Calculated properties

Crystal & Symmetry & System & Method & Remark & Result & experimental value \\
\hline
PtNbHfSe$_6$ & P3m1, #156 & - & HSE06 & doubtful: it includes the strain energy of another functional's geometry & formation energy -1.0 eV per atom & - \\
Ga4PSb3 & Cm & -1.6% biaxial strain in the (001) plane & PBEsol & - & lowest Γ-point phonon frequency excluding acoustic modes (imaginary reported as negative) 32.67 cm⁻¹ & - \\
rhombohedral USrO$_4$ & - & - & PBEsol & - & mean atomic volume 13 Å³/atom & - \\
ZnSrO$_2$ & R$\bar{3}$m, #166 & +2.4% isotropic strain within the (0001) plane & HSE06 & - & calculated band-gap energy 3.7 eV & ZnSrO2 (Pnma): band gap 3.95 eV (nanostructure, optical absorption edge) \\
TlKGeCl$_5$Br & Imm2, #44 & - & rev-vdW-DF2 & - & Debye temperature from elastic constants 176.4 K & - \\
RuCuIr2 & Fm-3m & - & SCAN & - & magnetic moment per atom 0.0 μB per atom & - \\
ordered Hf$_{0.75}$Ti$_{0.25}$N & Cmmm, #65 & - & r2SCAN & - & unit-cell edge length a 6.302 angstrom; unit-cell edge length b 8.930 angstrom; c-axis length 3.167 angstrom; mass density 11.91 g/cc; avg. NN distance r$_{NN}$ 2.226 angstrom & - \\
TaHfSi & Fmmm & on the lattice of TaNbSi & PBEsol & - & density of states within about 0.2 eV of the Fermi energy 0.493 states/eV per atom; ħω_p (directional average) 4.227 eV; bulk resistivity × MFP, directional mean 13.56 10⁻¹⁶ Ω m² & - \\
WSi & P4/nmm & -1% uniaxial strain along [100] & HSE06 & - & calculated band-gap energy 0.0 eV & - \\
ordered Mg$_{0.2}$Cd$_{0.8}$Se & R3m, #160 & - & HSE06 & - & unit-cell edge length a 4.320 angstrom; c-axis length 52.84 angstrom; mass density 5.069 g/cc; avg. NN distance r$_{NN}$ 2.634 angstrom; shortest Se–X distance (X in the first shell) 2.578 angstrom; longest center-to-vertex distance in the Se coordination polyhedron 2.662 angstrom & - \\
CdSiF$_6$ & R$\bar{3}$, #148 & +1% isotropic strain within the (10$\bar{1}$0) plane & r2SCAN & - & lowest Γ-point phonon frequency excluding acoustic modes (imaginary reported as negative) 119.1 cm⁻¹ & - \\
NiCo$_3$Fe$_8$ & C2/m, #12 & - & SevenNet-l3i5 (machine-learned potential) & - & K$_0$ 263 GPa & - \\
AlSc$_2$RhS$_6$ & R$\bar{3}$, #148 & - & PET-OMat-S (machine-learned potential) & - & formation energy -1.2 eV per atom & - \\
Ca3NP & P63/mmc & - & PET-MAD-S 1.6 (machine-learned potential) & - & formation energy -1.1 eV per atom & - \\
CuIrMg$_4$ & I422, #97 & P = 10 GPa & PET-OMAD-S (machine-learned potential) & without LO-TO splitting & highest phonon wavenumber at q = 0 (without LO–TO splitting) 353 cm⁻¹ & - \\
MgYScAl & F-43m & - & HSE06 & - & calculated band-gap energy 0.0 eV & - \\
PdPtSi & P4/nmm, #129 & - & HISS+SOC & - & density of states within about 0.2 eV of the Fermi energy 0.084 states/eV per atom & - \\
Zn$_4$HgSSe$_4$ & R3m, #160 & - & HSE06 & - & unit-cell edge length a 4.049 angstrom; c-axis length 49.99 angstrom; mass density 5.684 g/cc; avg. NN distance r$_{NN}$ 2.453 angstrom; shortest Se–X distance (X in the first shell) 2.457 angstrom; longest center-to-vertex distance in the Se coordination polyhedron 2.627 angstrom & - \\
PtHfSr$_2$O$_6$ & C2/m, #12 & +1.5% isotropic strain within the (001) plane & SevenNet-l3i5 (machine-learned potential) & - & mean atomic volume 13 Å³/atom & - \\
TiCu$_4$Te$_4$ & I$\bar{4}$2m, #121 & - & r2SCAN & - & lowest Γ-point phonon frequency excluding acoustic modes (imaginary reported as negative) 63.63 cm⁻¹; average κ$_L$ at room temperature 3.760 W m⁻¹ K⁻¹; phonon thermal conductivity perpendicular to the c-axis at room temperature 4.011 W m⁻¹ K⁻¹; lattice thermal conductivity κ$_L$ along c at room temperature 3.259 W m⁻¹ K⁻¹; average κ$_L$ at room temperature (isotopically pure) 3.790 W m⁻¹ K⁻¹ & - \\
Au3InAl2 & P4/mmm & - & HSE12s & - & density of states within about 0.2 eV of the Fermi energy 0.322 states/eV per atom & - \\
Fe$_2$Pt & Fm$\bar{3}$m, #225 & - & HSE12s & - & lowest Γ-point phonon frequency excluding acoustic modes (imaginary reported as negative) 176.8 cm⁻¹ & - \\
In5P4Sb & Cm & - & PBEsol & - & K$_0$ 60 GPa & - \\
Ir & R$\bar{3}$m, #166 & - & LDA & - & mean atomic volume 14 Å³/atom & Ir (Fm-3m): volume 14.15 Å³/atom (diffraction) \\
TiZn$_2$GeO$_6$ & R3, #146 & - & r2SCAN & - & mean atomic volume 10 Å³/atom & - \\
BiHgKBr$_3$Cl$_3$ & P1, #1 & - & r2SCAN & - & lowest Γ-point phonon frequency excluding acoustic modes (imaginary reported as negative) 24.23 cm⁻¹; mean high-frequency relative permittivity 3.378; long-wavelength index of refraction (isotropic average) 1.838 & - \\
BiNa$_2$Cs & Pmmn, #59 & uniaxially strained by -1.5% along [010], zero transverse strain & r2SCAN & - & lowest Γ-point phonon frequency excluding acoustic modes (imaginary reported as negative) 37.08 cm⁻¹ & - \\
MgLa2ZrO6 & C2/m & - & DD-RSH-CAM & - & calculated band-gap energy 6.9 eV & - \\
Y2ZnGa & Immm & - & SevenNet-l3i5 (machine-learned potential) & - & frequency of the highest optical mode at Γ in the computed cell 155.5 cm⁻¹ & - \\
V2PdAuS4 & P-3m1 & - & PBEsol & - & mean atomic volume 16 Å³/atom & - \\
TiGeO$_4$ & Cmmm, #65 & - & r2SCAN & doubtful: two programs disagree under PBEsol & average κ$_L$ at room temperature 23.91 W m⁻¹ K⁻¹; average κ$_L$ at room temperature (isotopically pure) 24.38 W m⁻¹ K⁻¹ & - \\
AlGa$_3$PAs$_3$ & P3m1, #156 & +1% isotropic strain within the (0001) plane & PET-OMat-S+D3(BJ) (machine-learned potential) & - & lowest Γ-point phonon frequency excluding acoustic modes (imaginary reported as negative) 47.67 cm⁻¹ & - \\